Calculated properties

| Formula | Symmetry | expt. | Theory | Remark | Result |
|---|---|---|---|---|---|
| zincblende indium mononitride | - | InN (P63mc): Vickers hardness = 11.2 GPa; InN (wurtzite, P63mc): Debye temperature = 660 K (calorimetric, calorimetry) | DFT-PBEsol | - | hardness (Vickers, empirical estimate) 7.710 GPa; longitudinal sound speed in the polycrystalline material 5.447 km/s; S-wave velocity of the polycrystalline material 2.746 km/s; θ_D from the mean sound velocity 365.4 K |
| zincblende gallium monoarsenide | F-43m | microindentation hardness = 721 kgf/mm², longitudinal speed of sound = 5.15 km/s (acoustic velocity for backward Brillouin scattering), transverse speed of sound = 3.35 km/s (300 K), Debye temperature = 360 K (300 K) | GFN1-xTB (tight binding) | - | hardness (Vickers, empirical estimate) 4.474 GPa; longitudinal sound speed in the polycrystalline material 4.376 km/s; S-wave velocity of the polycrystalline material 2.438 km/s; θ_D from the mean sound velocity 279.8 K |
| cubic gallium(III) antimonide | - | Knoop hardness = 448 kgf/mm², or 4.39 GPa (zincblende, 300 K), longitudinal speed of sound = 4.3 km/s, transverse speed of sound = 2.52 km/s, Debye temperature = 266 K | DFT-PBE | - | hardness (Vickers, empirical estimate) 4.282 GPa; longitudinal sound speed in the polycrystalline material 3.935 km/s; S-wave velocity of the polycrystalline material 2.334 km/s; θ_D from the mean sound velocity 246.2 K |
| diamond-cubic germanium | - | microindentation hardness = 800 kgf/mm², or 7.85 GPa (single crystal), longitudinal speed of sound = 5.295 km/s (cubic, 0 K), transverse speed of sound = 3.1 km/s (293 K), Debye temperature = 360 K (diamond, mean value) | GFN1-xTB (tight binding) | - | hardness (Vickers, empirical estimate) 5.037 GPa; longitudinal sound speed in the polycrystalline material 4.799 km/s; S-wave velocity of the polycrystalline material 2.597 km/s; θ_D from the mean sound velocity 297.6 K |
| zincblende indium monoantimonide | F-43m | Vickers hardness = 2.2 GPa (sphalerite, 50 g load), longitudinal speed of sound = 3.7 km/s, transverse speed of sound = 1.91 km/s (293 K), Debye temperature = 200 K (zincblende, from elastic constants) | DFT (LDA) | - | hardness (Vickers, empirical estimate) 3.285 GPa; longitudinal sound speed in the polycrystalline material 3.594 km/s; S-wave velocity of the polycrystalline material 1.932 km/s; θ_D from the mean sound velocity 198.8 K |
| ordered InAs0.75P0.25 | P-43m | - | DFT-PBEsol | - | hardness (Vickers, empirical estimate) 4.136 GPa; longitudinal sound speed in the polycrystalline material 4.192 km/s; S-wave velocity of the polycrystalline material 2.253 km/s; θ_D from the mean sound velocity 248.1 K |
| cubic aluminium antimonide | - | Knoop hardness = 4 GPa, longitudinal speed of sound = 4.91 km/s, transverse speed of sound = 2.84 km/s, Debye temperature = 292 K (zincblende, 300 K) | PET-OMat-S (machine-learned potential) | - | hardness (Vickers, empirical estimate) 4.286 GPa; longitudinal sound speed in the polycrystalline material 4.618 km/s; S-wave velocity of the polycrystalline material 2.636 km/s; θ_D from the mean sound velocity 280.0 K |
| In3Sb2As | P3m1 | - | DFT-PBE | doubtful | hardness (Vickers, empirical estimate) 2.994 GPa |
| α-elemental tin | Fd-3m | Debye temperature = 210 K (gray); Sn (I41/amd): Vickers hardness = 5 kgf/mm², longitudinal speed of sound = 3380 m/s (293 K), transverse speed of sound = 1740 m/s | DFT-r2SCAN | - | hardness (Vickers, empirical estimate) 3.822 GPa; longitudinal sound speed in the polycrystalline material 3.724 km/s; S-wave velocity of the polycrystalline material 2.131 km/s; θ_D from the mean sound velocity 214.7 K |
| elemental silicon-III | - | Debye temperature = 517 K (polycrystal, calorimetric, low-temperature heat capacity); Si (Fd-3m): Knoop hardness = 1100 kgf/mm², or 10.79 GPa (298 K), longitudinal speed of sound = 9.04 km/s, transverse speed of sound = 5.32 km/s (298 K, quasi-isotropic) | r2SCAN+rVV10 | doubtful | hardness (Vickers, empirical estimate) 11.04 GPa; longitudinal sound speed in the polycrystalline material 8.661 km/s; S-wave velocity of the polycrystalline material 5.350 km/s; θ_D from the mean sound velocity 667.1 K |
| zincblende gallium monophosphide | F-43m | Knoop hardness = 945 kgf/mm², or 9.27 GPa (300 K), longitudinal speed of sound = 6.32 km/s (298 K), transverse speed of sound = 3.75 km/s, Debye temperature = 446 K (300 K) | GFN1-xTB (tight binding) | - | hardness (Vickers, empirical estimate) 5.935 GPa; longitudinal sound speed in the polycrystalline material 5.710 km/s; S-wave velocity of the polycrystalline material 3.254 km/s; θ_D from the mean sound velocity 381.3 K |
| zinc-blende InAs | F-43m | Vickers hardness = 3.3 GPa (sphalerite), longitudinal speed of sound = 4.28 km/s, transverse speed of sound = 2.35 km/s, Debye temperature = 250.9 K (zincblende, 0 K, calorimetric) | SCAN | - | hardness (Vickers, empirical estimate) 3.940 GPa; longitudinal sound speed in the polycrystalline material 4.082 km/s; S-wave velocity of the polycrystalline material 2.162 km/s; θ_D from the mean sound velocity 236.3 K |
| Sn4GeC3 | P-43m | - | PET-OMAD-S (machine-learned potential) | - | hardness (Vickers, empirical estimate) 7.845 GPa; longitudinal sound speed in the polycrystalline material 5.103 km/s; S-wave velocity of the polycrystalline material 2.833 km/s; θ_D from the mean sound velocity 353.9 K |
| In4PN3 | P-43m | - | MACE-MPA-0 (machine-learned potential) | - | hardness (Vickers, empirical estimate) 5.632 GPa; longitudinal sound speed in the polycrystalline material 5.067 km/s; S-wave velocity of the polycrystalline material 2.466 km/s; θ_D from the mean sound velocity 314.7 K |
| In3BP4 | P-43m | - | GFN1-xTB (tight binding) | - | hardness (Vickers, empirical estimate) 4.211 GPa; longitudinal sound speed in the polycrystalline material 5.112 km/s; S-wave velocity of the polycrystalline material 2.504 km/s; θ_D from the mean sound velocity 297.2 K |
| cubic indium monophosphide | F-43m | Knoop hardness = 535 kgf/mm² (sphalerite, H15 load), longitudinal speed of sound = 5.13 km/s (zincblende, 300 K), transverse speed of sound = 3.1 km/s, Debye temperature = 420 K (cubic, 300 K) | GFN1-xTB (tight binding) | - | hardness (Vickers, empirical estimate) 3.899 GPa; longitudinal sound speed in the polycrystalline material 4.750 km/s; S-wave velocity of the polycrystalline material 2.385 km/s; θ_D from the mean sound velocity 266.6 K |
| ordered AlAs0.25P0.75 | P-43m | - | MACE-MPA-0+D3(BJ) (machine-learned potential) | - | hardness (Vickers, empirical estimate) 6.380 GPa; longitudinal sound speed in the polycrystalline material 7.531 km/s; S-wave velocity of the polycrystalline material 3.912 km/s; θ_D from the mean sound velocity 474.5 K |
| Al4PN3 | P-43m | - | r2SCAN+D3(BJ) | - | hardness (Vickers, empirical estimate) 14.50 GPa; longitudinal sound speed in the polycrystalline material 9.886 km/s; S-wave velocity of the polycrystalline material 5.641 km/s; θ_D from the mean sound velocity 805.5 K |
| SnSi7 | P-43m | - | PET-MAD-S 1.6 (machine-learned potential) | - | hardness (Vickers, empirical estimate) 7.086 GPa; longitudinal sound speed in the polycrystalline material 6.861 km/s; S-wave velocity of the polycrystalline material 3.954 km/s; θ_D from the mean sound velocity 467.9 K |
| B4PN3 | P-43m | - | MACE-MPA-0 (machine-learned potential) | - | hardness (Vickers, empirical estimate) 15.52 GPa; longitudinal sound speed in the polycrystalline material 10.65 km/s; S-wave velocity of the polycrystalline material 5.697 km/s; θ_D from the mean sound velocity 962.7 K |
| cubic aluminum monophosphide | - | Vickers hardness = 9.4 GPa (zincblende), Debye temperature = 687 K (300 K) | GFN1-xTB (tight binding) | - | hardness (Vickers, empirical estimate) 5.719 GPa; longitudinal sound speed in the polycrystalline material 7.317 km/s; S-wave velocity of the polycrystalline material 4.114 km/s; θ_D from the mean sound velocity 490.1 K |
| Al4P3N | P-43m | - | SevenNet-l3i5 (machine-learned potential) | - | hardness (Vickers, empirical estimate) 5.418 GPa; longitudinal sound speed in the polycrystalline material 7.782 km/s; S-wave velocity of the polycrystalline material 3.774 km/s; θ_D from the mean sound velocity 484.5 K |
| ordered Al0.75Ga0.25P | P-43m | - | PET-OMAD-S (machine-learned potential) | - | hardness (Vickers, empirical estimate) 6.522 GPa; longitudinal sound speed in the polycrystalline material 7.060 km/s; S-wave velocity of the polycrystalline material 3.930 km/s; θ_D from the mean sound velocity 477.0 K |
| Ge5C3 | P-43m | - | GFN1-xTB (tight binding) | - | hardness (Vickers, empirical estimate) 10.20 GPa; longitudinal sound speed in the polycrystalline material 6.239 km/s; S-wave velocity of the polycrystalline material 3.534 km/s; θ_D from the mean sound velocity 471.1 K |
| boron antimonide (BSb) | F-43m | - | MACE-MPA-0+D3(BJ) (machine-learned potential) | - | hardness (Vickers, empirical estimate) 8.555 GPa; longitudinal sound speed in the polycrystalline material 5.981 km/s; S-wave velocity of the polycrystalline material 3.066 km/s; θ_D from the mean sound velocity 388.2 K |
| InB3P4 | P-43m | - | DFT-PBE | doubtful | hardness (Vickers, empirical estimate) 11.39 GPa; longitudinal sound speed in the polycrystalline material 7.611 km/s; S-wave velocity of the polycrystalline material 4.481 km/s; θ_D from the mean sound velocity 599.7 K |
| zincblende Sn0.5Ge0.5 | - | - | DFT-r2SCAN | - | hardness (Vickers, empirical estimate) 5.549 GPa; longitudinal sound speed in the polycrystalline material 4.343 km/s; S-wave velocity of the polycrystalline material 2.581 km/s; θ_D from the mean sound velocity 277.6 K |